Simulation summary

formula, symmetry, case, method, remark, result, observed
IrRu2, Immm, -, HSE06 hybrid DFT, -, volume 13.5 Å³/atom, -
Sn3GeTe4, R3m, -, HSE06 hybrid DFT, -, energy of mixing from GeTe and SnTe in the R3m structure 11.46 meV/atom, -
RbAuC2, P4/mmm, -, r2SCAN meta-GGA, -, calculated smallest direct gap 2.330 eV, -
TlSbF6, R-3, -, DFT-LDA, doubtful: it includes the strain energy of another functional's geometry, energy of formation -2.35 eV/atom, -
Ge3C, R3m, -, GFN1-xTB (tight binding), -, lowest optical phonon at the zone centre (negative if imaginary) 62.61 cm⁻¹, -
ordered CdS0.75Te0.25, P-4m2, -, r2SCAN meta-GGA, doubtful, hole mass (harmonic mean over directions) 0.585 m_e, -
MgCuTeF, P4/nmm, -, HSE06 hybrid DFT, -, elastic constant C33 116.5 GPa; elastic constant C44 1.64 GPa; Poisson's ratio (Hill average) 0.439; longitudinal speed of sound in a polycrystal 3.760 km/s; transverse speed of sound in a polycrystal 1.239 km/s; elastic Debye temperature 163.8 K, -
La6Al2O, Fm-3m, "+1.5% uniaxial strain along [110], other dimensions held", r²SCAN+SOC, -, "density of states within about 0.2 eV of the Fermi level 0.913 states/eV per atom; energy relative to the unstrained cell 1.498 meV/atom; uniaxial stress, positive in tension 1.103 GPa", -
CdPb2Se3, P-3m1, -, SevenNet-l3i5 (machine-learned potential), -, elastic constant C44 25.49 GPa; Poisson's ratio (Hill average) 0.336; longitudinal speed of sound in a polycrystal 3.225 km/s; transverse speed of sound in a polycrystal 1.604 km/s; elastic Debye temperature 177.1 K, -
NbTi2RuN4, P3m1, -, DFT (PBEsol), -, energy of formation -1.03 eV/atom, -
Mg2HgBN3, P6_3/mmc, -, r2SCAN meta-GGA, -, density 5.057 g/cm³; mean distance to the nearest neighbour 1.805 Å; lattice constant a 3.704 Å; lattice constant c 16.70 Å; mean distance from the Hg site to its 3 nearest neighbours 2.139 Å, -
ordered Mg0.2Cd0.4Zn0.4Te, R3m, -, PET-OMat-S (machine-learned potential), without LO-TO splitting, top optical phonon 262 cm-1, -
ZnScGaSe3Te, P1, -, DFT-LDA, -, energy of formation -0.76 eV/atom, -
Sc6Bi2SbS3, C2/m, under uniaxial strain of -0.8% in the [010] direction, HSE06 hybrid DFT, -, volume 21.4 Å³/atom, -
alpha-cadmium(II) sulfate, -, at a pressure of 4 GPa, r2SCAN meta-GGA, -, lattice constant a 6.564 Å; lattice constant b 4.598 Å; lattice constant c 4.635 Å; density 4.949 g/cm³; mean distance to the nearest neighbour 1.597 Å; shortest distance from S to its first shell of neighbours 1.469 Å, "CdSO4 (Pmn21): a = 6.558, b = 4.698, c = 4.719 Å (diffraction, on the paper's own axes); CdSO4 (orthorhombic, Pmn21) at ambient pressure: density 4.69 g/cm³ (298 K)"
Mg2AgInSe4, I-42m, "biaxially strained by +1.5% in the (100) plane, cell otherwise fixed", r2SCAN meta-GGA, -, mean distance to the nearest neighbour 2.617 Å; shortest distance from Ag to its first shell of neighbours 2.696 Å; longest distance from Ag to its first shell of neighbours 2.696 Å, -
ScInTe2, R-3m, -, DFT (PBEsol), -, energy of formation -0.83 eV/atom, -
Cu3WAs2, P-4m2, -, HSE06 hybrid DFT, -, lowest optical phonon at the zone centre (negative if imaginary) 69.75 cm⁻¹, -
rock-salt SrO, Fm-3m, +0.8% biaxial strain in the (001) plane, rigid-ion Morse (force field), -, "energy relative to the unstrained cell 1.246 meV/atom; mean in-plane stress, positive in tension 1.433 GPa", -
Ba2LaTaS6, R-3, -, HSE06 hybrid DFT, -, energy of formation -1.90 eV/atom, -
W4Ru3, R3m, -, MACE-MPA-0 (machine-learned potential), without LO-TO splitting, top optical phonon 181 cm-1, -
Ga2AlP2As, Imm2, -, r2SCAN meta-GGA, -, lowest optical phonon at the zone centre (negative if imaginary) 103.8 cm⁻¹; mean lattice thermal conductivity at 300 K 42.97 W/(m K); mean lattice thermal conductivity at 300 K with a single isotope of each element 44.02 W/(m K), -
BaBeSnO4, Cm, -, r2SCAN meta-GGA, -, mean electron mass 0.47 m_e, -
CuAgGa2Se2Te2, P1, -, DFT (PBEsol), -, lowest optical phonon at the zone centre (negative if imaginary) 42.65 cm⁻¹, -